Computed values

GGA-PBEsol gives CaMn2O5 (Pmmn) (+2% uniaxial strain along [001]) a mean atomic volume of 10 Å^3/atom.
HSE predicts that Na2H4InO4Cl (P4/nmm) has a mean atomic volume of 13 Å^3/atom.
SevenNet-0 (machine-learned potential) gives Ag2BiIn5Ni2 (P3m1) ((0001) biaxial strain, ε = -3%) a mean atomic volume of 21 Å^3/atom.
rev-vdW-DF2 gives PtS10Ti4 (C2/m) a mean atomic volume of 19 Å^3/atom.
r²SCAN predicts that CoFe3MnPd (P3m1) (at p = 5 GPa) has a mean atomic volume of 12 Å^3/atom.
GGA-PBEsol gives AlIn2PdRh2Zr3 (Amm2) ((001) biaxial strain, ε = +1%) a mean atomic volume of 18 Å^3/atom.
r²SCAN predicts that Au2BiSn (R-3m) has a mean atomic volume of 24 Å^3/atom.
GGA-PBEsol predicts that Zr3Ni4Ge4 (Immm) (-2.4% biaxial strain in the (001) plane) has a mean atomic volume of 14 Å^3/atom.
vdW-DF-C09 gives Bi2Sb2S3 (R-3m) a mean atomic volume of 27 Å^3/atom.
SevenNet-0 (machine-learned potential) predicts that CoNi3Si4V4 (Pmm2) (at p = 6 GPa) has a mean atomic volume of 13 Å^3/atom.
r²SCAN predicts that Cu2Fe2O5S2Sr3 (I4/mmm) ((001) biaxial strain, ε = +2%) has a mean atomic volume of 15 Å^3/atom.
r²SCAN gives Al2MgSe4 (Ima2) (chemically ordered, C2) a mean atomic volume of 25 Å^3/atom.
GGA-PBEsol gives CdPb3Te4 (P-43m) a mean atomic volume of 43 Å^3/atom.
GGA-PBEsol gives Al3BN6Sc2 (R3) a mean atomic volume of 11 Å^3/atom.
r2SCAN+rVV10 predicts that F2NiPt (R-3m) has a mean atomic volume of 14 Å^3/atom.
GGA-PBEsol predicts that As2Ba2Hg (Cmc21) ((001) biaxial strain, ε = -0.8%) has a mean atomic volume of 31 Å^3/atom.
SevenNet-0+D3(BJ) (machine-learned potential) predicts that SnSc2Se2Te2 (P1) has a mean atomic volume of 27 Å^3/atom.
WC gives In (Fm-3m) a mean atomic volume of 26 Å^3/atom. In experiments on In (I4/mmm), the volume is 26.02 Å³/atom (diffraction).
MACE-MPA-0 (machine-learned potential) gives Ag3Rh3Co6Al4 (Cm) a mean atomic volume of 14 Å^3/atom.
r²SCAN gives CuPSe2Y2 (I-4m2) a mean atomic volume of 28 Å^3/atom.
PET-OMAD-S (machine-learned potential) predicts that BiCu3 (P63/mmc) has a mean atomic volume of 16 Å^3/atom.
r²SCAN gives Co2Fe2Mn3 (Fmmm) (+2.4% uniaxial strain parallel to [001]) a mean atomic volume of 13 Å^3/atom.
WC predicts that NaCl-type mercury telluride (at p = 2 GPa) has a mean atomic volume of 26 Å^3/atom. In experiments on HgTe (F-43m) at ambient pressure, the volume is 33.50 Å³/atom (diffraction).
PET-OMAD-S (machine-learned potential) predicts that Ag2MgS2 (P21/c) has a mean atomic volume of 19 Å^3/atom.
HSE predicts that Ba2MnZnO2SeS (P3m1) has a mean atomic volume of 23 Å^3/atom.
MACE-MPA-0 (machine-learned potential) gives GaPPd5 (P4/mmm) a mean atomic volume of 15 Å^3/atom.
PET-OMat-S (machine-learned potential) predicts that Fe2O3Pr2Se2 (I4/mmm) ((001) biaxial strain, ε = -1.5%) has a mean atomic volume of 18 Å^3/atom.
SevenNet-0 (machine-learned potential) gives CCoMnSi2Y2 (Cm) (-2% uniaxial strain parallel to [001]) a mean atomic volume of 16 Å^3/atom.
GGA-PBEsol gives Ga3In3PSb5 (Pm) (+2.4% uniaxial strain parallel to [001]) a mean atomic volume of 30 Å^3/atom.
r²SCAN predicts that BaBi4O12Sr (C2/m) ((001) biaxial strain, ε = -0.8%) has a mean atomic volume of 17 Å^3/atom.
r2SCAN+D3(BJ) gives Ga4Se3S (P63mc) (+1.2% uniaxial strain along [1-100]) a mean atomic volume of 24 Å^3/atom.
CHGNet 0.3.0+D3(BJ) (machine-learned potential) gives Mo2S2SeTe5W2 (Cm) ((001) biaxial strain, ε = +3%) a mean atomic volume of 23 Å^3/atom.